Computed values

Task: estimate the PBEsol+SOC result for CdZnTe2 [P-4m2].
Answer: cell volume per atom 31 A^3/atom

Task: estimate the DFT-PBE result for cadmium metasilicate [C2/m] (-3% (100) biaxial strain).
Answer: mean in-plane stress (negative in compression) -5.136 GPa

Q: What does DFT (r2SCAN) give for osbornite (titanium nitride)?
A: The cell volume per atom is 10 A^3/atom.
Measurements on it find a volume of 9.49 Å³/atom (diffraction).

Task: estimate the DFT-PBEsol result for Li2BiSbO6 [R3] (-0.8% (0001) biaxial strain).
Answer: calculated minimum direct band gap 1.955 eV

Task: estimate the hybrid DFT (HSE06) result for K2CdHgCl6 [P4/mmm].
Answer: calculated minimum direct band gap 2.968 eV

Q: What does PET-OMat-S (machine-learned potential) give for Sc3AlSi [Pm-3m]?
A: The longitudinal sound velocity vl (polycrystalline) is 6.674 km/s, the transverse wave speed cT in a polycrystalline solid is 3.957 km/s and the Debye temperature (elastic) is 448.2 K.

Task: estimate the DFT-PBE result for ZrTi3O8 [Pm] (remark: doubtful).
Answer: electron effective mass m* 1.82 m₀

Task: estimate the DFT (r2SCAN) result for AgCu2Sn [R3m] (under 2 GPa pressure).
Answer: cell volume per atom 16 A^3/atom